r2SCAN predicts that Sc substituting for Sr (site 1 of 2) in α-SrSiO3 in C2/c (1 in 6) has a calculated max. energy gap near E$_F$ of 5.081 eV and a calculated highest occupied to lowest unoccupied eigenvalue gap of 0.124 eV.
PBEsol predicts that N substituting for O (4-fold site) in Ca2PtO4 in Cmmm (1 in 16) (remark: doubtful) has a calculated max. energy gap near E$_F$ of 0.770 eV.
HSE06 predicts that phosphorus incorporated on the tellurium sublattice (site 1 of 6) in magnesium cadmium mercury telluride (MgCd$_3$Hg$_2$Te$_6$) in P1 (1 out of 12) has a calculated max. energy gap near E$_F$ of 0.958 eV and a calculated highest occupied to lowest unoccupied eigenvalue gap of 0.000 eV.
LDA predicts that Hg substituting for Au in K2AuP in Cmcm (1 in 8) has a calculated max. energy gap near E$_F$ of 0.697 eV and a calculated highest occupied to lowest unoccupied eigenvalue gap of 0.000 eV.
vdW-DF3-opt1 gives selenium incorporated on the oxygen sublattice in Sr$_3$GeO in Pnma (1 out of 8) a calculated max. energy gap near E$_F$ of 0.604 eV and a calculated highest occupied to lowest unoccupied eigenvalue gap of 0.604 eV.
HSE06 predicts that a neutral cadmium vacancy defect (site 1 of 4) in Cd$_4$SeTe$_3$ in Pc (calculated in a cell of 32 atoms) (remark: doubtful: the moment doesn't fit the electron count, so bands are partly filled on this k-mesh) has a calculated max. energy gap near E$_F$ of 1.440 eV, a calculated highest occupied to lowest unoccupied eigenvalue gap of 0.000 eV, a total magnetization of the cell of 0.750 μ_B and a maximum atom-resolved spin moment of 0.130 μ_B.
HSE06 gives In4GaAlSb6 in P3m1 a calculated max. energy gap near E$_F$ of 0.381 eV and a calculated highest occupied to lowest unoccupied eigenvalue gap of 0.381 eV.
TM predicts that Ga4BP5 in R3m has a calculated max. energy gap near E$_F$ of 0.842 eV and a calculated highest occupied to lowest unoccupied eigenvalue gap of 0.842 eV.
r2SCAN+rVV10 predicts that MgZnGa4O8 in R3m has a calculated max. energy gap near E$_F$ of 2.845 eV and a calculated highest occupied to lowest unoccupied eigenvalue gap of 2.845 eV. Experiment gives MgZnGa4O8 (alloy, Fd-3m) a band gap of 4.75 eV (optical absorption).
DD-r2SCANH predicts that eulytite (Bi$_4$Si$_3$O$_{12}$) has a calculated max. energy gap near E$_F$ of 6.428 eV and a calculated highest occupied to lowest unoccupied eigenvalue gap of 6.428 eV. Experimentally, it has an optical gap of 4.35 eV (single crystal, transmission cut-off wavelength).
HSE06 gives In$_3$AlP$_2$Sb$_2$ in Pm a calculated max. energy gap near E$_F$ of 0.571 eV and a calculated highest occupied to lowest unoccupied eigenvalue gap of 0.571 eV.
GW (G0W0 from HSE06) predicts that calcium vanadium oxide (CaV$_2$O$_5$) in P2$_1$/m (remark: doubtful) has a calculated max. energy gap near E$_F$ of 3.995 eV.